{"compound": "PdPtGeSi", "space_group": "Pmn21", "system": "2 + 2 superlattice", "method": "DFT-PBE", "density [g/cm³]": 10.46, "avg. NN distance rNN [Å]": 2.485, "unit-cell parameter a [Å]": 3.605, "lattice parameter b [Å]": 11.54, "c-axis lattice parameter [Å]": 6.143, "average nearest-neighbor distance around Pt (CN = 10) [Å]": 2.737}
{"compound": "HfSTe", "system": "sheet, bilayer, 180° twist, S on top of Hf", "method": "DFT (r2SCAN)", "calculated band gap [eV]": 0.17}
{"compound": "ordered Al2Sb0.5As0.5Bi", "space_group": "P-4m2, No. 115", "system": "superlattice, 2/2 stacking", "method": "revPBE", "remark": "doubtful: it includes the strain energy of another functional's geometry", "ΔEf [eV per atom]": -0.10}
{"compound": "ordered In0.5Ga0.5N", "space_group": "I-42d, No. 122", "method": "DFT-PBE", "volume per atom [Å3/atom]": 13.8}
{"compound": "GaSe", "system": "sheet, two layers, parallel, Se over Se", "method": "DFT (LDA)", "IP [eV]": 5.81}
{"compound": "ordered NiSe0.5S0.5", "space_group": "P-3m1, No. 164", "system": "superlattice, 2/2 stacking", "method": "DFT-PBE", "ΔEf [eV per atom]": -0.24}
{"compound": "SnSSe", "system": "sheet, bilayer, one layer rotated by 180°, S directly above S", "method": "PBE+D3(BJ)", "remark": "doubtful", "IP [eV]": 5.77}
{"compound": "HfScV2Al4Sb4", "space_group": "C222, No. 21", "system": "superlattice, 1/1 stacking", "method": "DFT-PBE", "volume per atom [Å3/atom]": 19.2}
{"compound": "IrO2", "system": "sheet, bilayer, one layer rotated by 180°, O directly above O", "method": "LDA (VWN)", "calculated band gap [eV]": 0.00}
{"compound": "Ag2InSn", "space_group": "P2/m, No. 10", "system": "superlattice, 3/3 stacking", "method": "DFT-PBEsol", "ΔEf [eV per atom]": 0.01}
{"compound": "ordered Sc0.5Al0.25Ga0.25N", "space_group": "P3m1, No. 156", "system": "superlattice, 2/2 stacking", "method": "DFT-PBEsol", "volume per atom [Å3/atom]": 12.5}
{"compound": "ordered Si0.5Ge0.5O2", "space_group": "Pmma, No. 51", "system": "superlattice, 2/2 stacking", "method": "DFT-PBEsol", "electron effective mass m* [mₑ]": 0.52}
{"compound": "V6NiSi", "space_group": "P-4m2, No. 115", "system": "superlattice, 2/2 stacking", "method": "DFT-PBEsol", "ΔEf [eV per atom]": -0.34}
{"compound": "MoS2", "system": "sheet, parallel bilayer, S-on-S stacking", "method": "hybrid DFT (HSE06)", "E_vac − E_CBM [eV]": 3.95}
{"compound": "SiSe2", "space_group": "I-42d, No. 122", "method": "DFT-PBEsol", "remark": "doubtful", "hole conductivity effective mass (directional harmonic mean) [mₑ]": 0.468}
{"compound": "CrPCl", "system": "sheet, two layers, turned 180°, P over P", "method": "rev-vdW-DF2", "highest spin magnetic moment among all atomic sites [μ_B]": 2.359, "bilayer binding energy [J/m2]": 0.281}
{"compound": "GeBiSbSe4", "system": "sheet, 2L, θ = 0°, Se aligned over a deeper Se atom", "method": "DFT (LDA)", "remark": "doubtful", "work function Φ [eV]": 4.90}
{"compound": "ZrSSe", "system": "sheet, parallel bilayer, Se-on-Se stacking", "method": "DFT-PBE", "calculated band gap [eV]": 0.41}
{"compound": "SnBiSbTe4", "system": "sheet, 2L, θ = 0°, Te aligned over a deeper Te atom", "method": "DFT-PBEsol", "remark": "doubtful", "IP [eV]": 4.82}
{"compound": "TlPbI3", "space_group": "Cmcm, No. 63", "lab value": "a = 4.622, b = 14.871, c = 11.814 Å (295 K, powder X-ray diffraction, on the paper's own axes), density 6.44 g/cm³ (X-ray density from unit cell)", "method": "DFT (r2SCAN)", "unit-cell parameter a [Å]": 4.662, "lattice parameter b [Å]": 15.23, "c-axis lattice parameter [Å]": 11.90, "density [g/cm³]": 6.227, "avg. NN distance rNN [Å]": 3.285, "average nearest-neighbor distance around Tl (CN = 8) [Å]": 3.702}
{"compound": "YAlO3", "space_group": "R-3c, No. 167", "method": "DFT (r2SCAN)", "hole conductivity effective mass (directional harmonic mean) [mₑ]": 0.950}
{"compound": "ThGeTe", "space_group": "I4/mmm", "method": "DFT-PBEsol", "Debye temperature from elastic constants [K]": 255.7}
{"compound": "HfSnCl8", "space_group": "P-1, No. 2", "system": "superlattice, 2/2 stacking", "method": "PBE+D3(BJ)", "remark": "doubtful", "hole conductivity effective mass (directional harmonic mean) [mₑ]": 2.091}
{"compound": "MnFeC2O6", "space_group": "R-3, No. 148", "system": "superlattice, 1/1 stacking", "method": "CHGNet 0.3.0 (machine-learned potential)", "remark": "not the ground state", "Debye temperature from elastic constants [K]": 376.1}
{"compound": "HgZnSeS", "space_group": "R3m", "system": "1 + 1 superlattice", "method": "MACE-MPA-0 (machine-learned potential)", "compression modulus [GPa]": 49}
{"compound": "Al2B2N2AsP", "space_group": "P3m1, No. 156", "system": "superlattice, 3/3 stacking", "method": "DFT-PBE", "density [g/cm³]": 3.590, "avg. NN distance rNN [Å]": 1.790, "unit-cell parameter a [Å]": 3.221, "c-axis lattice parameter [Å]": 32.36, "average nearest-neighbor distance around P (CN = 3) [Å]": 2.006, "average nearest-neighbor distance around As (CN = 3) [Å]": 2.044}
{"compound": "anatase HfO2", "lab value": "HfO2 (P21/c): volume 11.53 Å³/atom (diffraction)", "method": "PET-OMat-S (machine-learned potential)", "volume per atom [Å3/atom]": 14.1}
{"compound": "TaVC2", "space_group": "P-6m2, No. 187", "method": "SevenNet-l3i5 (machine-learned potential)", "ΔEf [eV per atom]": -0.18}
{"compound": "ZnFeCo2", "space_group": "P4/mmm, No. 123", "method": "SevenNet-0 (machine-learned potential)", "Hill-averaged shear modulus GH [GPa]": 57.42, "E_VRH [GPa]": 151.9, "C11 [GPa]": 292.1, "C12 [GPa]": 66.78, "C13 [GPa]": 121.5, "C33 [GPa]": 140.4}
{"compound": "Ba2TiSnO6", "space_group": "P4/mmm, No. 123", "method": "DFT (LDA)", "remark": "doubtful", "electron effective mass m* [mₑ]": 0.63}
{"compound": "SnC", "space_group": "P63mc, No. 186", "method": "SevenNet-0 (machine-learned potential)", "volume per atom [Å3/atom]": 16.4}
{"compound": "zircon-type BTaO4", "lab value": "volume 8.82 Å³/atom (diffraction)", "method": "SevenNet-0 (machine-learned potential)", "volume per atom [Å3/atom]": 9.1}